Computed values

As measured, undoped Si (cubic, Fd-3m) has a band gap of 1.12 eV (298 K). At the HSE03 level, a neutral Si vacancy in c-Si (32 atoms per supercell) shows a computed maximum gap around the Fermi energy of 0.210 eV and a computed gap between the highest occupied and lowest unoccupied levels of 0.000 eV.
According to DFT-LDA, a sheet of W4SeS7 has a computed maximum gap around the Fermi energy of 1.882 eV and a computed gap between the highest occupied and lowest unoccupied levels of 1.882 eV.
In the lab, unstrained BP (F-43m) shows a band gap of 2.0 eV (300 K). At the HSE06@PBE level, BP in Imm2 (under -1.2% of biaxial strain in the (110) plane) shows a computed maximum gap around the Fermi energy of 1.829 eV and a computed gap between the highest occupied and lowest unoccupied levels of 1.829 eV.
At the PBE+D3(BJ) level, Al2SeS in R3m shows a computed maximum gap around the Fermi energy of 1.243 eV and a computed gap between the highest occupied and lowest unoccupied levels of 1.243 eV.
According to r2SCAN meta-GGA, ScInCS in P3m1 has a computed maximum gap around the Fermi energy of 1.168 eV and a computed gap between the highest occupied and lowest unoccupied levels of 1.168 eV.
At the DFT (PBE) level, a neutral O vacancy (next to 3 Al) in In2GaAlO6 in P-6m2 (30-atom cell) shows a computed maximum gap around the Fermi energy of 0.794 eV and a computed gap between the highest occupied and lowest unoccupied levels of 0.155 eV.
According to HSE06 hybrid DFT, a neutral vacancy on the Si sublattice (site 5 of 5) in SnSi5C6 in P3m1 (36 atoms per supercell) (remark: doubtful: the moment doesn't fit the electron count, so bands are partly filled on this k-mesh) has a computed maximum gap around the Fermi energy of 0.608 eV, a computed gap between the highest occupied and lowest unoccupied levels of 0.000 eV, a total magnetization of the cell of 1.111 μB and a maximum site-projected spin moment of 0.366 μB.
Experiment gives undoped MgO (Fm-3m) a band gap of 7.67 eV (ground-state structure, not zinc-blende; at Γ). According to DFT (PBE), a neutral vacancy on the Mg sublattice in h-BN-type MgO (32 atoms per supercell) has a computed maximum gap around the Fermi energy of 3.425 eV and a computed gap between the highest occupied and lowest unoccupied levels of 0.000 eV.
Experiment gives InGaO3 (β-Ga2O3 type, C2/m) a band gap of 3.3 eV (approximate). At the PBE0@PBE level, InGaO3 in P6_3/mmc shows a computed maximum gap around the Fermi energy of 3.591 eV and a computed gap between the highest occupied and lowest unoccupied levels of 3.591 eV.
When undoped Zr3N4 (cubic Th3P4 type, I-43d) is measured, the band gap is 1.6 eV (direct; spectroscopy combined with theory, soft X-ray spectroscopy). According to HSEsol, a neutral vacancy on the Zr sublattice (4-fold site) in Zr3N4 in I4_1/amd (28 atoms per supercell) has a computed maximum gap around the Fermi energy of 0.403 eV, a computed gap between the highest occupied and lowest unoccupied levels of 0.000 eV, a total magnetization of the cell of 3.999 μB and a maximum site-projected spin moment of 0.499 μB.
According to DFT (PBE), Ti-site Ga in vacancy-ordered double perovskite Rb2TiCl6 (substituted fraction x = 1/4) has a computed maximum gap around the Fermi energy of 2.090 eV and a computed gap between the highest occupied and lowest unoccupied levels of 0.000 eV.
At the PBEsol0 level, As-site Sb (site 2 of 5) in In6PAs5 in P3m1 (substituted fraction x = 1/20) shows a computed maximum gap around the Fermi energy of 0.919 eV and a computed gap between the highest occupied and lowest unoccupied levels of 0.919 eV.
According to DFT (PBEsol), neutral Mg on the Zn site in MgCdZnS3 in P3m1 (24 atoms per supercell) (remark: doubtful) has a computed maximum gap around the Fermi energy of 1.831 eV.
In experiments on MnCr2S4 (Fd-3m), the ordered moment is 4.7 μB (for Mn, at 4.2 K, by neutron diffraction). At the HSE06 hybrid DFT level, thiospinel MnCr2S4 (remark: not the ground state) shows a computed maximum gap around the Fermi energy of 1.791 eV, a computed gap between the highest occupied and lowest unoccupied levels of 1.791 eV and a maximum site-projected spin moment of 4.423 μB.
At the PBE+D3 level, Li4Cl3Br in R-3m shows a computed maximum gap around the Fermi energy of 5.005 eV and a computed gap between the highest occupied and lowest unoccupied levels of 5.005 eV.
According to r2SCAN meta-GGA, ScGa2AlN4 in P3m1 has a computed maximum gap around the Fermi energy of 2.898 eV and a computed gap between the highest occupied and lowest unoccupied levels of 2.898 eV.